First-principles data

When orthorhombic AgCdGaTe₃ (C222, no. 21) is calculated with r2SCAN+rVV10, the bulk modulus is 47 GPa.
When rhombohedral Hf₂TiN₂ (R3̄m, no. 166) is calculated with DFT-r2SCAN, the V/N is 13.0 Å^3/atom.
We ran DFT-r2SCAN on tetragonal HgIn₂GeN₄ (I4̄2m, no. 121) and found that its formation energy per atom is 0.08 eV/atom.
We ran a fit to the RPA's screening (on r2SCAN's bands) on monoclinic CsSbSe₂ (P2₁/c, no. 14) and found that its reciprocal screening length is 1.13 Å⁻¹.
We ran r2SCAN+rVV10 on AlAs (aluminum arsenide) and found that its magnetic moment per atom is 0.00 μB/atom.
We ran DFT-r2SCAN on monoclinic Tb₂Er₃Si₄ (P2₁/c, no. 14) and found that its bulk modulus is 83 GPa.
When an As dopant on a S site in α-mercuric sulfide is calculated with the study of a defect (r2SCAN+rVV10, against HSE06's band edges), the formation energy of the defect with the Fermi level at mid-gap, under growth conditions that favour it is 0.77 eV.
We ran DFT-r2SCAN on double perovskite Ba₂DySbO₆ and found that its V/N is 15.0 Å^3/atom. In experiments on Ba2DySbO6 (Fm-3m), the volume is 14.98 Å³/atom (diffraction).
We ran DFT-r2SCAN on C14 zirconium dialuminide and found that its magnetic moment per atom is 0.00 μB/atom.
When orthorhombic BaSrSiS₄ (Pnma, no. 62) is calculated with DFT-HSE06, the magnetic moment per atom is 0.00 μB/atom.
We ran DFT-r2SCAN on the (041) surface plane of orthorhombic LaO(O₂) (Cmcm, no. 63) and found that its surface energy γ is 0.73 J/m2.
When the (101̄1) surface plane of rhombohedral B₆As (boron subarsenide) (R3̄m, no. 166) is calculated with r2SCAN+rVV10, the surface energy γ is 2.44 J/m2.
When the (10-11) surface of KBa3Pt8 (R3m) is calculated with DFT-r2SCAN, the surface energy γ is 1.02 J/m2.
When the cubic La₃Ni₃Sb₄(110) surface (I4̄3d, no. 220) (non-spin-polarized) is calculated with DFT-r2SCAN, the surface energy γ is 0.87 J/m2.
We ran DFT-r2SCAN on an interstitial Se atom in cubic Y₄Si₃ (I4̄3d, no. 220) and found that its net cell magnetic moment change ΔM for one added Se atom is 0.00 μB.
We ran r2SCAN+rVV10 on monoclinic Li₅AlSi₂O₈ (C2, no. 5) and found that its magnetic moment per atom is 0.00 μB/atom.
We ran DFT-r2SCAN on the orthorhombic YFe₂GaC(100) surface (Cmcm, no. 63) and found that its workfunction is 3.88 eV.
When monoclinic Y₂Co₃Ru₃B₄ (P2/m, no. 10) is calculated with DFT-r2SCAN, the bulk modulus is 211 GPa.
We ran r2SCANh on tetragonal Ba₇YCu₁₆O₁₆ (I4̄2m, no. 121) and found that its calculated bandgap is 0.00 eV.
When the trigonal Zr₆N(0001) surface (P3̄1m, no. 162) is calculated with r2SCAN+rVV10, the surface energy γ is 2.06 J/m2.
When wolframite-type scandium tantalate is calculated with r2SCAN, at 300 K with vibrations, the vibrationally corrected r²SCAN volume at 300 K is 11.73 Å^3/atom.
When chalcopyrite silver indium diselenide (I4̄2d, no. 122) is calculated with r2SCAN+rVV10, the modulus of elasticity in shear is 12.2 GPa and the modulus of elasticity is 34.1 GPa.
When orthorhombic SrAg₂ (Imma, no. 74) is calculated with r2SCAN+rVV10, the density ρ is 6.73 g/cm3, the formation energy ΔEcp relative to the most competing phases is -46 meV per atom, the cohesive energy (E_coh) is 3.02 eV/atom and the DOS(EF) is 0.34 per eV per atom.
When a neutral vacant Pd site in L12 Pd₃Pb is calculated with r2SCAN with the RPA's correction, the RPA-corrected palladium vacancy formation energy is 1.39 eV.
We ran DFT-HSE06 on monoclinic lithium metavanadate (C2/c, no. 15) and found that its calculated bandgap is 4.64 eV. Measurements on it find a band gap of 3.1 eV (powder, 295 K, diffuse reflectance).
We ran DFT-r2SCAN on the (11-20) surface of Hf2Sn (P63/mmc) and found that its ΔE_ads of undissociated H₂O at the r²SCAN level is -0.84 eV.
When the monoclinic CoNi₃Si₄(101̄) surface (Pm, no. 6) (non-spin-polarized) is calculated with DFT-PBEsol, the surface energy γ is 2.28 J/m2.
We ran DFT-r2SCAN on the orthorhombic Cu₂NiO₃(001) surface (Pmmn, no. 59) and found that its energy of hydrogen adsorption with the regularized-restored SCAN (r²SCAN) functional is -0.222 eV.
When the rhombohedral In₃VO₆(123̄2) surface (R3̄, no. 148) is calculated with DFT-r2SCAN, the surface energy γ is 1.12 J/m2.
We ran r2SCAN+rVV10 on orthorhombic ordered Mg₀.₇₅Cd₀.₂₅Se (Pmn2₁, no. 31) and found that its bulk modulus is 51 GPa.
When rhombohedral PtGe₆₄ (R3̄m, no. 166) is calculated with r2SCAN+rVV10, the V/N is 22.5 Å^3/atom.
We ran HSE06 with spin-orbit coupling on monoclinic CuGa₃As₂Te₂ (C2, no. 5) and found that its ΔEg (smallest vertical gap minus band gap, HSE06 with SOC) is 0.00 eV and its spin–orbit lowering of the HSE06 gap Eg is 0.14 eV.